Calculated properties

At the HSE06 hybrid DFT level, Ba2Pd3O4Cl2 in No. 139 shows a calculated smallest valence-to-conduction band separation at the same k-point of 0.29 eV.

According to r2SCAN meta-GGA, NaNiMnO4 in No. 11 has a calculated smallest valence-to-conduction band separation at the same k-point of 0.63 eV.

According to HSE06+D3, HfGeS3 in No. 11 has a calculated smallest valence-to-conduction band separation at the same k-point of 1.17 eV and a mass density of 5.47 g/cc.

According to r2SCANh, BaCdSe2 in No. 140 has a calculated smallest valence-to-conduction band separation at the same k-point of 2.51 eV and a mass density of 6.05 g/cc.

At the HSE06 hybrid DFT level, Li2MnO2 in No. 164 shows a calculated smallest valence-to-conduction band separation at the same k-point of 4.39 eV.

At the HSE06 hybrid DFT level, lead zinc tungstate in No. 148 shows a calculated smallest valence-to-conduction band separation at the same k-point of 3.93 eV.

At the r2SCAN meta-GGA level, Li3OsO4 in P2/c shows a calculated smallest valence-to-conduction band separation at the same k-point of 1.47 eV.

At the HSE06 hybrid DFT level, Tl3TaS4 in No. 217 shows a calculated smallest valence-to-conduction band separation at the same k-point of 3.20 eV. Experimentally, Tl3TaS4 (I-43m) has a band gap of 2.7 eV (optical absorption edge).